First-principles data

Ti3In in Pm-3m by r2SCAN+SOC => formation enthalpy -0.2 eV atom⁻¹
Ca5Ge3H in I4/mcm, neutral H interstitial, 36-atom cell, from the pure elements by SevenNet-0 (machine-learned potential) => formation enthalpy -0.4 eV
FrLiHgSe2 in I-4m2, (100)-oriented surface, 4.4 Å film by TASK => E_vac − E_VBM 4.9 eV
CaScPt2Al in I-4m2, (100) surface, 12.5 Å film by rev-vdW-DF2 (remark: doubtful: it includes the strain energy of another functional's geometry) => γ_surf 1.3 J/m²
Ta4Mo, (100)-oriented film, about 11 Å thick ({210} on the underlying cubic axes), with Nb for the outermost Ta by PBEsol => E_vac − E_F 4.0 eV
Si5C in P2/m, B on the C site, 1 in 4 by r²SCAN => unit cell dimension a 6.309 angstrom, b lattice parameter 3.552 angstrom, length of lattice vector c 8.926 angstrom, mean dopant–nearest-neighbour distance 1.676 angstrom, relative change in volume per atom 0.956 %
Ge2TeSSe2 in P21 by rev-vdW-DF2 => average bond length from S to its 2 closest atoms 2.267 angstrom, average bond length from Te to its 2 closest atoms 2.606 angstrom
Fe4Ir4Mn4Al3Ga in P-43m by PBEsol+DMFT => largest paramagnetic-state d-shell local moment at long times 2.687 μ_B, largest instantaneous d-shell magnetic moment 3.103 μ_B
ordered Hf1.25Zr0.75S in Cm by PET-OMat-S (machine-learned potential) => volume per atom 20 A^3/atom
Pd4Au5, (100)-oriented film, about 8 Å thick ({110} on the underlying cubic axes), with Cu for the outermost Au by HSE06 => E_vac − E_F 4.7 eV
rubidium calcium trifluoride (RbCaF3) in P4/mbm by PBEsol (remark: doubtful) => hole effective mass (harmonic mean over directions) 4.178 m_e
CsLi3Ta4S12 in Im-3 by MACE-MPA-0 (machine-learned potential) => volume per atom 21 A^3/atom
LaBiO2Te in I4mm by r²SCAN => unit cell dimension a 4.072 angstrom, length of lattice vector c 12.86 angstrom
SrMgCu10 in Pmmm, neutral interstitial Cu, 24-atom cell by r²SCAN => near-Fermi-level density of states (DOS, window half-width ≈ 0.4 eV) 0.323 states/eV per atom
CrPd3Au in C2/c, (110)-oriented surface, 8.6 Å film by MS1 (remark: not the ground state) => near-Fermi-level density of states (DOS, window half-width ≈ 0.2 eV) 0.756 states/eV per atom, spin polarization near E_F 46.16 %, largest single-site spin moment (m_max) 3.658 μ_B
ordered TaSe1.5Te0.5 in P-6m2 by r2SCAN+D3(BJ) => near-Fermi-level density of states (DOS, window half-width ≈ 0.4 eV) 0.698 states/eV per atom
La3Fe2B2N3 in I4/mmm by PET-OMat-S (machine-learned potential) => formation enthalpy -1.0 eV atom⁻¹
In4PAs2Sb in I-4, C substituting for As (site 2 of 2), 1 in 8 by HSE06 => substitution energy E_sub 4.1 eV
LaOsGe3 in I4mm by r²SCAN => unit cell dimension a 4.452 angstrom, length of lattice vector c 10.18 angstrom, density 9.007 g/cm3, average nearest-neighbor distance ⟨d_NN⟩ 2.575 angstrom, closest atom–atom distance 2.369 angstrom
pyrite-type plumbic oxide in Pa-3, C on the O site, 1 in 16 by PBEsol => substitution energy E_sub 3.3 eV
cubic perovskite thallium manganese trichloride in Pm-3m, O on the Cl site, 1 in 18 by HSE06 => calculated widest gap in the density of states around E_F 2.931 eV, calculated electronic gap between occupied and empty levels 2.931 eV, net spin magnetization integrated over the cell 1 μ_B, largest single-site spin moment (m_max) 4.553 μ_B
V2Sn in I4/mmm, (101)-oriented surface, 15.2 Å film by PBEsol => E_vac − E_F 3.5 eV
ordered GaTe0.5S0.5 in C2/m, free-standing 2D crystal, 2 layers by LDA => hole effective mass (harmonic mean over directions) 2.231 m_e
K2CuCoH6, (11-20)-oriented film, about 11 Å thick (on the ordered crystal's own axes) by PBEsol => electron affinity (EA) 2.1 eV
Cd5Se2Te3 in Imm2, (100) surface, 6.7 Å film by PET-OMat-S (machine-learned potential) => γ_surf 0.2 J/m²
La2PdZn in P21/m, neutral Zn vacancy, 32-atom cell, from the pure elements by r2SCAN+rVV10 (remark: doubtful: it includes the strain energy of another functional's geometry) => formation enthalpy 1.0 eV
LaGaAl3 in I4mm, (100)-oriented surface, 6.4 Å film by WC => near-Fermi-level density of states (DOS, window half-width ≈ 0.2 eV) 0.348 states/eV per atom
Bi3InSb2Te9, neutral Te vacancy (site 2 of 9) in a sheet, 30-atom cell by HISS => calculated widest gap in the density of states around E_F 0.782 eV
rubidium copper trifluoride (RbCuF3) in I4/mcm by HSE03 => elastic constant C33 134.5 GPa, elastic constant C44 24.12 GPa, ν_VRH 0.234, polycrystalline longitudinal sound velocity 3.811 km/s, transverse sound velocity v_t of the polycrystalline aggregate 2.245 km/s, Debye characteristic temperature from elastic data 299.5 K
GeBi4Te7 in P-3m1, Sb on the Bi site (site 2 of 2), 1 in 12 by DD-RSH-CAM => calculated widest gap in the density of states around E_F 0.652 eV, calculated electronic gap between occupied and empty levels 0.652 eV; vs lab value: undoped GeBi4Te7 (P-3m1): band gap = 0.21 eV (powder, temperature dependence of resistivity in the intrinsic region)
HgZn3STe3 in Amm2, (010) surface, 21.2 Å film by r²SCAN => electron affinity (EA) 4.9 eV
Nb6VPt in I4/mmm, (100)-oriented surface, 9.1 Å film by r2SCAN+SOC (remark: doubtful: it includes the strain energy of another functional's geometry) => γ_surf 2.3 J/m²